Calculated properties

At the HSE06 level, RbPt2Se2S (C2/m) shows a volume of 26 Å³/atom.
At the PET-OMat-S (machine-learned potential) level, GeMn2NV (#140) shows a volume of 11 Å³/atom.
According to MACE-MPA-0 (machine-learned potential), Ag2Cl5INa4 (#12) has a volume of 25 Å³/atom.
At the SCAN level, zincblende magnesium selenide shows a volume of 26 Å³/atom.
According to MACE-MPA-0 (machine-learned potential), indium antimonide-IV (#63) (remark: doubtful: it relaxed to a cell whose proportions differ from the given one's by over 8%) has a volume of 29 Å³/atom. As measured, InSb (F-43m) has a volume of 34.12 Å³/atom (diffraction).
According to PBEsol, Cl4Cs2I2Te (#139) has a volume of 36 Å³/atom.
According to r2SCAN+rVV10, MgCN2 (magnesium cyanamide) (#166) has a volume of 11 Å³/atom.
At the rSCAN level, As2S2Se2Sr (#1) shows a volume of 28 Å³/atom.
According to r2SCAN, perovskite-type cadmium metagermanate has a volume of 10 Å³/atom. Measurements on CdGeO3 (C2/c) find a volume of 12.98 Å³/atom (diffraction).
According to r2SCAN, La3Pt4Zn3Cd (Cm) has a volume of 21 Å³/atom.
According to PBEsol, Al10CoNi3Ti2 (#38) has a volume of 14 Å³/atom.
At the PBEsol level, Ag3CuO8Sc4 (#44) shows a volume of 13 Å³/atom.